A substitutional Li impurity at the Be site (Li_Be) in Sr3BeN2O (P4/mmm) (sublattice concentration 1/4) was studied in HSE06 (remark: doubtful: the run may have ended in a false, metastable or unconverged electronic or spin state), where its theoretical widest gap in the density of states around EF equals 1.811 eV, its net spin magnetization integrated over the cell equals 0.000 μB and its highest spin moment of any atom equals 0.000 μB. stephanite (Ag5SbS4) was studied in DSH, where its theoretical widest gap in the density of states around EF equals 1.816 eV and its theoretical ε(lowest unoccupied) − ε(highest occupied) equals 1.816 eV. Experimentally, Ag5SbS4 (Cmc21) has a band gap of 1.62 eV (stephanite, powder, diffuse reflectance spectroscopy). Within DD-RSH-CAM, a substitutional Hg impurity at the Cd site (Hg_Cd) in double perovskite Ba2CdWO6 (Fm-3m) (sublattice concentration 1/4) (remark: doubtful: the step to a band edge, which was taken from another method's bands, may not hold here) is found to have a theoretical widest gap in the density of states around EF of 5.140 eV and a theoretical ε(lowest unoccupied) − ε(highest occupied) of 5.140 eV. S substituting for O in La2O3 (R-3c) (1 in 18) was studied in HSE06, where its theoretical widest gap in the density of states around EF equals 4.859 eV and its theoretical ε(lowest unoccupied) − ε(highest occupied) equals 4.859 eV. Experimentally, undoped La2O3 (P-3m1) has a band gap of 5.34 eV (optical spectra). Within HSE06, MgZnAl4O8 (R3m) is found to have a theoretical widest gap in the density of states around EF of 5.292 eV and a theoretical ε(lowest unoccupied) − ε(highest occupied) of 5.292 eV. Within HSE06, a substitutional Pd impurity at the Ag site (Pd_Ag) in SrCaAgBi (F-43m) (sublattice concentration 1/8) (remark: doubtful) is found to have a theoretical widest gap in the density of states around EF of 0.447 eV and a theoretical ε(lowest unoccupied) − ε(highest occupied) of 0.000 eV. Within PBEsol, a substitutional Na impurity at the Sr site (Na_Sr) in SrSc2TiO6 (Pmn21) (sublattice concentration 1/4) is found to have a theoretical widest gap in the density of states around EF of 3.030 eV and a theoretical ε(lowest unoccupied) − ε(highest occupied) of 0.000 eV. AlGe9Si2 (P-1) (far pair) was studied in HSE06, where its theoretical widest gap in the density of states around EF equals 0.457 eV and its theoretical ε(lowest unoccupied) − ε(highest occupied) equals 0.000 eV. Within r2SCAN0, As substituting for N (site 2 of 3) in α-P3N5 (C2/c) (1 in 20) is found to have a theoretical widest gap in the density of states around EF of 4.330 eV and a theoretical ε(lowest unoccupied) − ε(highest occupied) of 4.330 eV. Experiment gives P3N5 (amorphous) an optical gap of 5.1 eV (film, approximate value). Within HSE06, a neutral P vacancy (site 1 of 6) in In3Ga2AlP6 (Pm) (24-atom cell) (remark: doubtful: the cells may be in different spin or electronic states, so their differences needn't come from the stated change) is found to have a theoretical widest gap in the density of states around EF of 0.812 eV, a net spin magnetization integrated over the cell of 0.000 μB and a highest spin moment of any atom of 0.000 μB. Within HSEsol, K substituting for Rb in CsRbAuP (P21/m) (1 in 8) is found to have a theoretical widest gap in the density of states around EF of 1.268 eV and a theoretical ε(lowest unoccupied) − ε(highest occupied) of 1.268 eV. Within HSE06, stannite Cu2HgSnS4 is found to have a theoretical widest gap in the density of states around EF of 0.730 eV and a theoretical ε(lowest unoccupied) − ε(highest occupied) of 0.730 eV. When it is measured, the band gap is 0.83 eV (powder, UV/Vis/NIR diffuse reflectance). A substitutional Ge impurity at the B site (Ge_B) (next to 1 F and 3 O) in BiB2O4F (P32) (sublattice concentration 1/6) was studied in HSE06, where its theoretical widest gap in the density of states around EF equals 1.705 eV, its theoretical ε(lowest unoccupied) − ε(highest occupied) equals 1.459 eV, its net spin magnetization integrated over the cell equals 1 μB and its highest spin moment of any atom equals 0.148 μB. In the lab, undoped BiB2O4F (P32) shows a band gap of 4.43 eV (powder, 295 K, UV-Vis diffuse reflectance). NaNbO3 (sodium niobate) (Pmc21) was studied in MS-PBEl, where its theoretical widest gap in the density of states around EF equals 2.708 eV and its theoretical ε(lowest unoccupied) − ε(highest occupied) equals 2.708 eV. In experiments on it, the optical gap is 3.52 eV (orthorhombic, powder, diffuse reflectance Tauc plot). Within SCAN0, a substitutional Sb impurity at the Zn site (Sb_Zn) in Zn4P6N12O (I-43m) (sublattice concentration 1/8) is found to have a theoretical widest gap in the density of states around EF of 3.061 eV, a theoretical ε(lowest unoccupied) − ε(highest occupied) of 0.000 eV, a net spin magnetization integrated over the cell of 1 μB and a highest spin moment of any atom of 0.491 μB. Within HISS, tetragonal SrHfO3 (I4/mcm) is found to have a theoretical widest gap in the density of states around EF of 6.570 eV and a theoretical ε(lowest unoccupied) − ε(highest occupied) of 6.570 eV. When SrHfO3 (cubic perovskite, Pm-3m) is measured, the band gap is 6.1 eV.